Computed values

cesium hexafluoroaurate (CsAuF$_6$) (space group R$\bar{3}$)
functional: HSE
theoretical lowest direct band-gap energy E$_{dir}$: 4.771 eV

MgPb3S3Se (space group Cm), (010) surface, 6.1 Å film
functional: GGA-PBEsol
theoretical lowest direct band-gap energy E$_{dir}$: 0.502 eV

Mg$_2$CdZnO$_4$ (100) (space group I$\bar{4}$2m), 9.4 Å film
functional: GGA-PBEsol
theoretical lowest direct band-gap energy E$_{dir}$: 0.248 eV

K2TlCl3 (space group Immm), (001) surface, 13.3 Å film
functional: GGA-PBEsol
theoretical lowest direct band-gap energy E$_{dir}$: 3.771 eV

lanthanum niobate (LaNbO$_4$) (space group Cmc2$_1$), (010) face, 14.6 Å film
functional: HSE
theoretical lowest direct band-gap energy E$_{dir}$: 4.612 eV
observed: bulk LaNbO4 (monoclinic fergusonite, C2/c): band gap = 4.35 eV (powder, UV-vis diffuse reflectance)

FrAuSe (space group Cmcm), (100) surface, 7.3 Å film
functional: r2SCAN+D4
theoretical lowest direct band-gap energy E$_{dir}$: 2.141 eV

CdGa$_2$HfO$_6$ (11$\bar{2}$0) (space group P$\bar{3}$m1), 3.4 Å film
functional: HISS
theoretical lowest direct band-gap energy E$_{dir}$: 4.963 eV

lead dioxide (PbO$_2$) (space group C2/m), (110) face, 8.8 Å film
functional: r²SCAN
theoretical lowest direct band-gap energy E$_{dir}$: 0.659 eV